First-principles data

| formula | symmetry | system | method | remark | result | measured |
|---|---|---|---|---|---|---|
| orthorhombic BeSiN2 | Pna21 | Ag substituting for Si, 1 in 8 | DFT (PBEsol) | doubtful: the cell isn't fully relaxed | computed largest spacing between adjacent energy levels near the Fermi level 3.850 eV; computed energy of the lowest unoccupied state relative to the highest occupied state 0.222 eV | - |
| bismuth selenide | R-3c | Sb<sub>Bi</sub> defect, site fraction 1/12 | r²SCAN0 | - | computed largest spacing between adjacent energy levels near the Fermi level 1.689 eV; computed energy of the lowest unoccupied state relative to the highest occupied state 1.689 eV | undoped Bi2Se3 (tetradymite, R-3m): band gap 0.27 eV (298 K) |
| Al<sub>6</sub>GaP<sub>7</sub> | R3 | Cd<sub>Al</sub> defect (site 2 of 2), site fraction 1/12 | HSE06 hybrid DFT | - | computed largest spacing between adjacent energy levels near the Fermi level 2.145 eV; computed energy of the lowest unoccupied state relative to the highest occupied state 0.000 eV | - |
| AlGa<sub>6</sub>As<sub>7</sub> | Imm2 | Ga<sub>As</sub><sup>×</sup> defect (site 3 of 4), 28-atom simulation cell | HSE06 hybrid DFT | - | computed largest spacing between adjacent energy levels near the Fermi level 0.421 eV; computed energy of the lowest unoccupied state relative to the highest occupied state 0.000 eV | - |
| Cs2InCrBr6 | Fm-3m | neutral O interstitial, 30-atom cell | r2SCAN meta-GGA | not the ground state | computed largest spacing between adjacent energy levels near the Fermi level 0.673 eV; computed energy of the lowest unoccupied state relative to the highest occupied state 0.673 eV | - |
| PdRb<sub>2</sub>F<sub>2</sub>Cl<sub>2</sub> | Pmm2 | v<sub>Cl</sub><sup>×</sup> defect, 28-atom simulation cell | HSE06 hybrid DFT | doubtful | computed largest spacing between adjacent energy levels near the Fermi level 2.531 eV | - |
| Ta<sub>4</sub>Ba<sub>5</sub>O<sub>15</sub> | P-3m1 | Cs<sub>Ba</sub> defect (site 1 of 3), site fraction 1/5 | DD-PBE0 | doubtful: the k-mesh, or the interpolation on it, may be too coarse | computed largest spacing between adjacent energy levels near the Fermi level 4.159 eV | undoped Ta4Ba5O15 (P-3m1): band gap 4.5 eV (powder, diffuse reflectance) |
| GaAl5As4Sb2 | P2 | - | optB88-vdW | - | computed largest spacing between adjacent energy levels near the Fermi level 0.838 eV; computed energy of the lowest unoccupied state relative to the highest occupied state 0.838 eV | - |
| Al<sub>3</sub>GaInSb<sub>5</sub> | R3m | Sn<sub>Sb</sub> defect (site 3 of 5), site fraction 1/20 | HSE06 hybrid DFT | - | computed largest spacing between adjacent energy levels near the Fermi level 0.772 eV; computed energy of the lowest unoccupied state relative to the highest occupied state 0.000 eV | - |
| delafossite copper indium oxide | R-3m | P<sub>O</sub> defect, site fraction 1/14 | HSE06 hybrid DFT | - | computed largest spacing between adjacent energy levels near the Fermi level 1.280 eV; computed energy of the lowest unoccupied state relative to the highest occupied state 0.000 eV; total spin magnetic moment of the cell 1 Bohr magnetons; maximum local spin moment 0.223 Bohr magnetons | - |
| IGZO | R3m | - | r²SCAN0 | - | computed largest spacing between adjacent energy levels near the Fermi level 4.227 eV; computed energy of the lowest unoccupied state relative to the highest occupied state 4.227 eV | InGaZnO4 (R-3m): band gap 3.27 eV (powder, optical gap) |
| WMg<sub>3</sub>O<sub>6</sub> | R-3 | - | HSE06 hybrid DFT | - | computed largest spacing between adjacent energy levels near the Fermi level 4.814 eV; computed energy of the lowest unoccupied state relative to the highest occupied state 4.814 eV | - |
| Ag<sub>2</sub>SrGeS<sub>4</sub> | I222 | Na<sub>Ag</sub> defect, site fraction 1/8 | HSE06 hybrid DFT | - | computed largest spacing between adjacent energy levels near the Fermi level 1.628 eV; computed energy of the lowest unoccupied state relative to the highest occupied state 1.628 eV | undoped Ag2SrGeS4 (tetragonal Ag2BaGeS4 type, I-42m): band gap 1.73 eV (powder, diffuse reflectance) |
| Sn<sub>3</sub>Si<sub>4</sub>Ge<sub>7</sub> | Imm2 | Ge<sub>Si</sub><sup>×</sup> defect (site 1 of 4), 28-atom simulation cell | r²SCAN0 | - | computed largest spacing between adjacent energy levels near the Fermi level 1.208 eV; computed energy of the lowest unoccupied state relative to the highest occupied state 1.208 eV | - |
| SnPb<sub>5</sub>SSe<sub>5</sub> | P1 | - | HSE06 hybrid DFT | - | computed largest spacing between adjacent energy levels near the Fermi level 0.616 eV; computed energy of the lowest unoccupied state relative to the highest occupied state 0.616 eV | - |
| Al<sub>6</sub>GaPAs<sub>6</sub> | R3m | - | DFT-LDA | - | computed largest spacing between adjacent energy levels near the Fermi level 1.195 eV; computed energy of the lowest unoccupied state relative to the highest occupied state 1.195 eV | - |
| zinc selenite | Pnma | Cd<sub>Zn</sub> defect, site fraction 1/8 | DFT-LDA | - | computed largest spacing between adjacent energy levels near the Fermi level 3.545 eV; computed energy of the lowest unoccupied state relative to the highest occupied state 3.545 eV | - |
| orthorhombic Cd4SSeTe2 | Amm2, orthorhombic | neutral tellurium on the sulfur site, 32-site supercell | HSE06 hybrid DFT | - | computed largest spacing between adjacent energy levels near the Fermi level 1.401 eV; computed energy of the lowest unoccupied state relative to the highest occupied state 1.401 eV | - |
| NiFrBr<sub>3</sub> | P6<sub>3</sub>/mmc | Ni<sub>Br</sub><sup>×</sup> defect, 30-atom simulation cell | HSE06 hybrid DFT | doubtful | computed largest spacing between adjacent energy levels near the Fermi level 1.711 eV | - |
| CuInS2 | R3m | neutral S vacancy (next to 3 Cu and 1 In), 28-atom cell | HSE12s | - | computed largest spacing between adjacent energy levels near the Fermi level 1.265 eV; computed energy of the lowest unoccupied state relative to the highest occupied state 1.265 eV | undoped CuInS2 (chalcopyrite, I-42d): band gap 1.5 eV |
| AgSe<sub>2</sub>O<sub>5</sub> | P-1 | - | sX-LDA | doubtful: the cells may be in different spin or electronic states, so their differences needn't come from the stated change | computed largest spacing between adjacent energy levels near the Fermi level 2.389 eV; computed energy of the lowest unoccupied state relative to the highest occupied state 0.000 eV | - |
| CrKCs<sub>2</sub>Br<sub>6</sub> | Fm-3m | F<sub>i</sub><sup>×</sup> defect, 30-atom simulation cell | HSE06 hybrid DFT | doubtful | computed largest spacing between adjacent energy levels near the Fermi level 1.599 eV | - |
| Rb5AuO2Po | P4/mmm | neutral Rb-on-Au antisite, 36-atom cell | DFT (PBEsol) | - | computed largest spacing between adjacent energy levels near the Fermi level 0.583 eV; computed energy of the lowest unoccupied state relative to the highest occupied state 0.583 eV | - |
| calcium metatantalate | C2/m | v<sub>Ca</sub><sup>×</sup> defect, 36-atom simulation cell | HSE06 hybrid DFT | - | computed largest spacing between adjacent energy levels near the Fermi level 2.697 eV; computed energy of the lowest unoccupied state relative to the highest occupied state 2.215 eV; total spin magnetic moment of the cell 2 Bohr magnetons; maximum local spin moment 0.610 Bohr magnetons | undoped CaTa2O6 (phase not stated): band gap 4.0 eV |